First-principles data

Q: What does PBEsol give for fluorite-type barium fluoride?
A: The shear modulus (Hill average) is 25.88 GPa, the Young's modulus (Hill average) is 68.14 GPa, the elastic constant C11 is 96.01 GPa, the elastic constant C12 is 44.76 GPa, the elastic constant C44 is 26.05 GPa and the Poisson's ratio (Hill average) is 0.316.
When BaF2 (Fm-3m) is measured, the shear modulus is 25.5 GPa, the Young's modulus is 65 GPa (cubic, polycrystal, 293 K), the C11 is 88.5 GPa (300 K, ultrasonic pulse-echo), the C12 is 41.48 GPa (cubic, single crystal, 293 K), the C44 is 24.9 GPa (fluorite, single crystal) and the Poisson's ratio is 0.307 (298 K, Hill average of single-crystal elastic constants).

Task: estimate the PET-OMAD-S (machine-learned potential) result for YCu3Ga2 (P63/mmc).
Answer: shear modulus (Hill average) 35.42 GPa, Young's modulus (Hill average) 94.60 GPa, elastic constant C11 159.7 GPa, elastic constant C12 102.7 GPa, elastic constant C13 56.61 GPa and elastic constant C33 130.2 GPa